WCo3 (Pmmm), no spin
functional: DFT (PBEsol)
unit-cell parameter a: 2.556 Å
cell length b: 3.512 Å
cell length c: 5.051 Å
mass density: 13.21 g/cm³
average nearest-neighbor distance: 2.412 Å

mu-Co7Nb6 (R-3m), +1% biaxial strain parallel to (0001)
functional: DFT (PBEsol)
unit-cell parameter a: 4.856 Å
cell length c: 25.49 Å
mass density: 9.282 g/cm³
average nearest-neighbor distance: 2.496 Å
minimum distance from Nb to its nearest neighbors: 2.594 Å
first-shell Nb bond distance (max.): 3.101 Å

NbTa2Se2Te4 (Cm)
functional: PBE+D3(BJ)
unit-cell parameter a: 14.12 Å
cell length b: 3.524 Å
cell length c: 8.987 Å
mass density: 8.814 g/cm³
average nearest-neighbor distance: 2.642 Å
lattice parameter β (conventional cell): 108.8 °

MoSr2O4 (I4/mmm), at 6 gigapascals
functional: DFT (PBEsol)
unit-cell parameter a: 3.837 Å
cell length c: 12.66 Å
mass density: 5.974 g/cm³
average nearest-neighbor distance: 2.092 Å
observed: MoSr2O4 (K2NiF4 type, tetragonal, I4/mmm) at ambient pressure: a = 3.917, c = 12.859 Å (powder X-ray diffraction)

cubic PbCsBr3 (Pm-3m), -1.5% biaxial strain parallel to (111)
functional: DFT (PBEsol)
unit-cell parameter a: 5.850 Å
mass density: 4.814 g/cm³
average nearest-neighbor distance: 3.157 Å
minimum distance from Br to its nearest neighbors: 2.925 Å
first-shell Br bond distance (max.): 2.925 Å
out-of-plane strain ε_⊥ for the (111) orientation: 2.124 %
observed: unstrained PbCsBr3 (orthorhombic, Pnma): density 4.87 g/cm³ (300 K); unstrained PbCsBr3 (perovskite, Pm-3m): a = 5.874 Å (high-temperature form)

K2NaNi2O4 (C2/c)
functional: PBE+U
unit-cell parameter a: 5.975 Å
cell length b: 9.382 Å
cell length c: 10.95 Å
lattice parameter β (conventional cell): 91.30 °

In2AuAg5 (C222), +0.8% axial strain in the [010] direction
functional: DFT (PBEsol)
unit-cell parameter a: 5.793 Å
cell length b: 8.441 Å
cell length c: 5.811 Å
mass density: 11.29 g/cm³
average nearest-neighbor distance: 2.897 Å
minimum distance from Ag to its nearest neighbors: 2.896 Å

InScMn2O6 (P-3m1), -2.4% biaxial strain in the (0001) plane
functional: DFT (PBEsol)
unit-cell parameter a: 3.270 Å
cell length c: 11.78 Å
mass density: 5.568 g/cm³
average nearest-neighbor distance: 1.953 Å
minimum distance from O to its nearest neighbors: 1.888 Å
first-shell O bond distance (max.): 1.933 Å

NbTaLi2O6 (R3), +1% biaxial strain parallel to (0001)
functional: DFT (PBE)
unit-cell parameter a: 5.241 Å
cell length c: 13.88 Å
mass density: 5.789 g/cm³
average nearest-neighbor distance: 1.949 Å
minimum distance from Nb to its nearest neighbors: 1.903 Å
first-shell Nb bond distance (max.): 2.126 Å

fcc Ni
functional: DFT (PBEsol)
unit-cell parameter a: 3.463 Å
mass density: 9.388 g/cm³
average nearest-neighbor distance: 2.449 Å
observed: a = 3.54 Å (fcc, X-ray diffraction), density 8880 kg/m³ (fcc)

ordered Si0.5Ge0.375Sn0.125 (Pm), -1% biaxial strain parallel to (001)
functional: DFT (PBEsol)
unit-cell parameter a: 6.501 Å
cell length b: 3.940 Å
cell length c: 6.930 Å
mass density: 4.199 g/cm³
average nearest-neighbor distance: 2.386 Å
minimum distance from Sn to its nearest neighbors: 2.519 Å

VMnO3F (Cmcm)
functional: PBE+U
unit-cell parameter a: 6.410 Å
cell length b: 7.331 Å
cell length c: 5.849 Å

Sn3SSe5 (P3m1)
functional: rev-vdW-DF2
unit-cell parameter a: 3.836 Å
cell length c: 18.16 Å
mass density: 5.619 g/cm³
average nearest-neighbor distance: 2.716 Å

BiSbTe3, atomically thin sheet
functional: DFT (PBEsol)
unit-cell parameter a: 4.279 Å
cell length b: 7.426 Å
average nearest-neighbor distance: 3.006 Å
separation of the outermost nuclei along the surface normal: 7.435 Å

Ta4NbC5 (R-3m), -1.5% biaxial strain in the (0001) plane
functional: DFT (PBE)
unit-cell parameter a: 3.120 Å
cell length c: 39.22 Å
mass density: 13.21 g/cm³
average nearest-neighbor distance: 2.222 Å
minimum distance from C to its nearest neighbors: 2.215 Å
first-shell C bond distance (max.): 2.235 Å

Mo2NiAgO8 (C2/c)
functional: PBE+U
unit-cell parameter a: 9.553 Å
cell length b: 11.58 Å
cell length c: 5.112 Å
lattice parameter β (conventional cell): 91.80 °

4H-PbI2
functional: rev-vdW-DF2
unit-cell parameter a: 4.576 Å
cell length c: 14.16 Å
mass density: 5.960 g/cm³
average nearest-neighbor distance: 3.251 Å
observed: a = 4.56, c = 13.96 Å (4H); PbI2 (P-3m1): density 6.2 g/cm³ (300 K)

diaboleite (H4Pb2CuO4Cl2), -1% biaxial strain parallel to (001)
functional: DFT (PBEsol)
unit-cell parameter a: 5.765 Å
cell length c: 5.507 Å
mass density: 5.597 g/cm³
average nearest-neighbor distance: 1.501 Å
minimum distance from Cl to its nearest neighbors: 2.234 Å
first-shell Cl bond distance (max.): 2.519 Å
observed: unstrained H4Pb2CuO4Cl2 (diaboleite, P4mm): a = 5.84, c = 5.47 Å (single crystal, Weissenberg and Laue X-ray), density 5.42 g/cm³ (single crystal, microbalance)

MoTiBa2O6 (P4/mmm), -1.2% axial strain in the [110] direction
functional: DFT (PBEsol)
unit-cell parameter a: 3.972 Å
cell length c: 8.083 Å
mass density: 6.701 g/cm³
average nearest-neighbor distance: 2.150 Å
minimum distance from Ti to its nearest neighbors: 1.986 Å
first-shell Ti bond distance (max.): 2.005 Å

RuNb (P4/mmm)
functional: DFT (PBE)
unit-cell parameter a: 3.060 Å
cell length c: 3.401 Å
mass density: 10.12 g/cm³
average nearest-neighbor distance: 2.752 Å
observed: a = 3, c = 3.38 Å (diffraction)

ordered Ge0.5Si0.5O2 (Pc), +3% biaxial strain parallel to (001)
functional: DFT-LDA
unit-cell parameter a: 5.125 Å
cell length b: 5.185 Å
cell length c: 8.583 Å
mass density: 2.986 g/cm³
average nearest-neighbor distance: 1.640 Å
minimum distance from Si to its nearest neighbors: 1.622 Å

Al5BN6 (R3), +2.4% axial strain in the [0001] direction
functional: DFT (PBEsol)
unit-cell parameter a: 5.220 Å
cell length c: 14.87 Å
mass density: 3.262 g/cm³
average nearest-neighbor distance: 1.767 Å
minimum distance from B to its nearest neighbors: 1.640 Å
first-shell B bond distance (max.): 1.694 Å

SnFe3Si (R3m), +2% biaxial strain parallel to (0001)
functional: DFT (PBE)
unit-cell parameter a: 5.228 Å
cell length c: 18.77 Å
mass density: 7.047 g/cm³
average nearest-neighbor distance: 2.489 Å
minimum distance from Si to its nearest neighbors: 2.458 Å
first-shell Si bond distance (max.): 2.620 Å

GaB3N2P2 (Amm2)
functional: DFT (PBEsol)
unit-cell parameter a: 3.065 Å
cell length b: 6.118 Å
cell length c: 8.819 Å
mass density: 3.859 g/cm³
average nearest-neighbor distance: 1.769 Å